* orthorhombic Ge5Si [Imm2, no. 44], (1 0 0)-oriented surface, 6.1 Å film, hydrogen-capped: DFT (PBE) calculated minimum direct band gap 1.489 eV
* LaFe2Ge2 [I4/mmm], (100) surface, 10.2 Å film: optB88-vdW (remark: doubtful) density of states N(E) averaged over approximately E_F ± 0.2 eV 1.451 states/eV per atom
* cubic AlB3P4 [P-43m, no. 215]: revPBE+D3 G_Hill 105.0 GPa, E_Hill 248.9 GPa, E_mix (ref. BP and AlP, both F-43m) 253.4 meV atom⁻¹, ν_H 0.185, Vickers hardness H_V from an empirical formula 15.86 GPa, aggregate compressional wave velocity V_P 9.944 km s⁻¹
* rhombohedral iron palladium [R-3m, no. 166], (11-20)-oriented surface, 8.2 Å film: DFT (PBE) work function 4.43 eV
* MoSi2-type Hf2Cu [I4/mmm], (001) surface, 22.3 Å film: DFT (PBEsol) density of states N(E) averaged over approximately E_F ± 0.2 eV 1.161 states/eV per atom
* rhombohedral Ge4Si3C [R3m, no. 160]: r2SCAN meta-GGA volume per atom 18.9 Å^3/atom
* monoclinic GaInSc4Y2N8 [Pm, no. 6]: DFT (PBE) hole effective mass (harmonic mean over directions) 0.578 m_0
* Ga2NAs [P3m1], (11-20) surface, 3.6 Å film: DFT (PBE) electron affinity χ 3.27 eV
* gamma-indium(III) selenide, neutral Cu in an interstitial position (Cu_i), 30-atom cell: DFT-LDA calculated largest gap near E_F 0.284 eV, calculated energy gap between occupied and unoccupied states 0.000 eV [lab value: undoped In2Se3 (γ, P61): band gap 1.81 eV]
* tetragonal Bi2GaIn [P-4m2, no. 115], (0 0 1)-oriented surface, 9.6 Å film: MACE-MPA-0 (machine-learned potential) surface energy γ 0.14 J m-2
* trigonal Zn3MgS4 [P3m1, no. 156], (11-20)-oriented surface, 3.8 Å film: HSE06@PBE calculated band-gap energy 4.36 eV [lab value: Zn0.75Mg0.25S (alloy, P63mc): band gap 3.95 eV (film, 300 K, optical transmission)]
* Na5Li3HfO6 [R3]: SevenNet-0 (machine-learned potential) incompressibility 64 GPa
* Si2CGe [P3m1], neutral Ge vacancy (site 3 of 3), 36-atom cell: revPBE density of states N(E) averaged over approximately E_F ± 0.4 eV 0.167 states/eV per atom
* rhombohedral Ga4PtRhLi2 [R-3m, no. 166], Ga-site In (In_Ga) (14-fold site), under +2% of biaxial strain in the (0001) plane ({111} on the underlying cubic axes), 1 in 16: DFT (PBE) unit-cell parameter a 4.428 Å, c 21.19 Å, mean distance between the dopant and its 14 nearest neighbours 2.914 Å, relative change in mean atomic volume 0.738 %
* In4AlPAs4 [Imm2]: vdW-DF (remark: doubtful: it includes the strain energy of another functional's geometry) E_form -0.29 eV atom⁻¹
* monoclinic calcium metavanadate [C2/m, no. 12], vanadium-site Mo (Mo_V), 16.7% Mo: DFT (PBE) unit-cell parameter a 10.92 Å, lattice constant b 3.702 Å, c 7.245 Å, mean distance between the dopant and its 5 nearest neighbours 1.883 Å, relative change in mean atomic volume 1.865 %